[r2SCAN+SOC] Mg-Au-Zn compound Mg2Au9Zn [P4/mmm], neutral boron interstitial defect, supercell size: 24 atoms: density of states N(E) averaged over approximately E_F ± 0.4 eV = 0.274 states/eV per atom
[r2SCAN meta-GGA] ordered Cd0.5Zn0.5S (010) [Cm], t_film = 9.8 Å: IP = 6.22 eV
[HSE06 hybrid DFT] BaCrS2 [P4/nmm], (001) surface, 9.0 Å film: IP = 3.56 eV
[r2SCAN meta-GGA] ordered Sr0.75Ca0.25S [P4/mmm]: m_h* (harmonic average over directions) = 0.561 mₑ
[HSE06 hybrid DFT] Ca-Pd-Sn compound CaPd2Sn [Pna21], (100) face, t_film = 7.5 Å: vacuum work function = 3.41 eV
[r2SCAN+D3(BJ)] CuAsO4 [I41md], (110) surface, 9.0 Å film: IP = 7.80 eV
[r2SCAN+rVV10] Hf2CrN3 (hafnium chromium nitride) [I4/mmm], (001) face, t_film = 19.7 Å: net magnetization = 0.49 Bohr magnetons per atom
[GGA-PBEsol] perovskite CaSnO3 (100), t_film = 8.5 Å: IP = 6.28 eV [experimental value: CaSnO3 (Pnma): ionisation energy 8.207 eV (film, 17 nm, in situ UPS)]
[r2SCAN+D3(BJ)-ATM] ordered Mg0.4Cd0.2Zn0.4S (100) [I-4m2], t_film = 7.8 Å: EA = 3.45 eV
[TM] CaBiO2I (110) [Cmcm], t_film = 20.9 Å: EA = 2.41 eV
[r2SCAN-L] Nb-Pd-Bi compound Nb2Pd9Bi [P4/mmm], tungsten on the niobium site, sublattice concentration 1/4 (remark: doubtful: it includes the strain energy of another functional's geometry): ΔE_sub = 1.93 eV
[HSE06 hybrid DFT] KAgSe (potassium silver selenide) [P4/nmm], (100) face, t_film = 4.4 Å: calculated direct band gap = 1.332 eV
[GGA-PBEsol] InAl2NAs2 [Cm], silicon on the nitrogen site, sublattice concentration 1/6: ΔE_sub = 1.99 eV
[GGA-PBEsol] AuAlS2 (gold aluminum sulfide) [P2/c], neutral missing sulfur atom, relative to the pure elements, supercell of 32 atoms: formation enthalpy = 1.71 eV
[PET-OMat-S (machine-learned potential)] Ba-Mg-Al compound Ba2Mg3Al [R-3m], neutral native magnesium interstitial, relative to the pure elements, supercell of 24 atoms: formation enthalpy = 0.47 eV
[WC] Cs2LaBiSe4 (cesium lanthanum bismuth selenide) [P2/m]: volume = 34.0 Å3/atom